DFT results

orthorhombic intermetallic Ag3Y6Al2In (space group Immm), lattice fixed to that of Mg3Y6Al2In; DFT-PBEsol; DOS within ~0.4 eV of EF: 0.801 states/eV per atom
cubic indium nickel bismuth antimonide (In4Ni4BiSb3) (space group P-43m); SOGGA; DOS within ~0.4 eV of EF: 0.417 states/eV per atom; E_mix (ref. InNiSb and InNiBi, both F-43m): 1.883 meV per atom
La6ZnGaIn4 (space group I4/mmm); BEEF-vdW; DOS within ~0.4 eV of EF: 0.854 states/eV per atom; E_mix (ref. La3ZnIn2 and La3GaIn2, both P4/mmm): -5.484 meV per atom
FeNi2Te3 (space group R-3c); DFT-PBEsol; DOS within ~0.4 eV of EF: 0.759 states/eV per atom; spin polarization P close to the Fermi level: -3.77 %; polycrystalline shear modulus in the Voigt-Reuss-Hill approximation: 52.27 GPa; VRH-averaged elastic modulus E: 135.7 GPa; maximum phonon frequency at Γ (simulation cell): 236.2 1/cm; maximum local spin moment: 0.557 μ_B
trigonal potassium bismuth fluoride (K2BiF6) (space group P-3m1); AM05 (remark: doubtful: the average over energy may be far from the value at the Fermi level itself, and can even change the other way); DOS within ~0.4 eV of EF: 0.282 states/eV per atom
orthorhombic lanthanum manganese germanide (LaMn2Ge2) (space group Fmmm); hybrid DFT (HSE06); DOS within ~0.4 eV of EF: 0.272 states/eV per atom; spin polarization P close to the Fermi level: -28.69 %; maximum local spin moment: 4.285 μ_B; vs measured: LaMn2Ge2 (I4/mmm): ordered moment = 3.13 μB (for Mn, roughly, the total of in-plane spiral and ferromagnetic components, at 28 K, by neutron diffraction, on a powder)
Ni2AgAl (space group Fmmm); HISS; DOS within ~0.4 eV of EF: 0.255 states/eV per atom; maximum phonon frequency at Γ (simulation cell): 291.2 1/cm
Cu3Au-type Pt3In; DFT-PBEsol; DOS within ~0.4 eV of EF: 0.675 states/eV per atom; maximum phonon frequency at Γ (simulation cell): 193.6 1/cm
B2 PdCu (space group Pm-3m); DFT-PBEsol; DOS within ~0.4 eV of EF: 1.169 states/eV per atom; polycrystalline shear modulus in the Voigt-Reuss-Hill approximation: 53.18 GPa; VRH-averaged elastic modulus E: 145.6 GPa; C11: 208.9 GPa; C12: 173.5 GPa; C44: 106.3 GPa
tetragonal hafnium tantalum tungsten carbide (HfTa2W3C6) (space group P4/mmm); DFT (LDA); DOS within ~0.4 eV of EF: 0.393 states/eV per atom
tetragonal calcium lanthanum iron carbide (Ca3LaFe4C4) (space group I4mm), -1.5% (100) biaxial strain; HISS; DOS within ~0.4 eV of EF: 0.314 states/eV per atom; elastic strain energy: 4.841 meV per atom; average in-plane normal stress (+ tensile, − compressive): -3.313 GPa
cubic intermetallic Cu3HgAl8 (space group Pm-3m); DFT (r2SCAN) (remark: doubtful); DOS within ~0.4 eV of EF: 0.266 states/eV per atom; E_mix (ref. HgAl2 and CuAl2, both Fm-3m): -1.941 meV per atom
monoclinic intermetallic Ba2Sr3Pt (space group C2/m); SOGGA; DOS within ~0.4 eV of EF: 1.012 states/eV per atom
monoclinic intermetallic Pt5In (space group P2/m); hybrid DFT (HSE06); DOS within ~0.4 eV of EF: 0.638 states/eV per atom
Hg7STe6 (space group R-3m); DFT (r2SCAN) (remark: doubtful); DOS within ~0.4 eV of EF: 0.457 states/eV per atom
cubic palladium silicide (PdSi2) (space group Fm-3m); MS0; DOS within ~0.4 eV of EF: 0.289 states/eV per atom